Computed values

GGA-PBEsol run on Ga5P3As2 (C2) finished: theoretical direct gap Eg,dir = 1.236 eV [experiment: GaP0.6As0.4 (alloy, F-43m): smallest direct gap 2.16 eV (polycrystal, 1e+17 carriers per cm³, 300 K, electroreflectance)]
LDA+SOC run on fcc Ar (Fm-3m, #225) finished: theoretical direct gap Eg,dir = 8.039 eV [experiment: band gap 14.2 eV (exciton series limit in absorption and reflection)]
HSE run on tetragonal GeN8PbSi4 (I-4, #82) finished: theoretical direct gap Eg,dir = 3.617 eV, reciprocal of the direction-averaged inverse hole effective mass = 1.438 m0
HSE run on rhombohedral CaInSbSe (R3m, #160) finished: theoretical direct gap Eg,dir = 1.251 eV
GGA-PBEsol run on trigonal AlInN2 (P3m1, #156) finished: theoretical direct gap Eg,dir = 0.932 eV [experiment: Al0.5In0.5N (alloy, wurtzite, P63mc): optical gap 2.56 eV (film, sputtered on sapphire, degenerate n-type 10^20-10^21 cm-3, Burstein-Moss shifted)]
GGA-PBEsol run on BaCaPb (Pnma), at 3 GPa (remark: doubtful: the gap is so narrow that the bands may be crossed or inverted) finished: theoretical direct gap Eg,dir = 0.163 eV
optPBE-vdW run on orthorhombic Br4CsLi2Rb (Imm2, #44) finished: theoretical direct gap Eg,dir = 4.295 eV
rVV10 run on triclinic C9H7N3OSe (P-1, #2) finished: theoretical direct gap Eg,dir = 1.963 eV
SCAN0 run on trigonal NiO4Pt (P-3m1, #164), -3% [0001] uniaxial strain, lateral dimensions fixed finished: theoretical direct gap Eg,dir = 2.517 eV
HSE run on trigonal Ag2CaS2 (P-3m1, #164), 10 GPa finished: theoretical direct gap Eg,dir = 2.083 eV, reciprocal of the direction-averaged inverse hole effective mass = 0.462 m0, median energy of optical excitations = 6.868 eV
HISS+SOC run on Pb3Cd2S5 (I4/mmm) finished: theoretical direct gap Eg,dir = 0.885 eV, reciprocal of the direction-averaged inverse hole effective mass = 0.213 m0
HSE run on Cs2GeCl5Br (I4mm), +3% uniaxial strain along [001] finished: theoretical direct gap Eg,dir = 3.339 eV, reciprocal of the direction-averaged inverse hole effective mass = 1.821 m0, ΔE vs. the undeformed cell = 0.747 meV per atom, σ_uniaxial (tensile > 0) = 0.284 GPa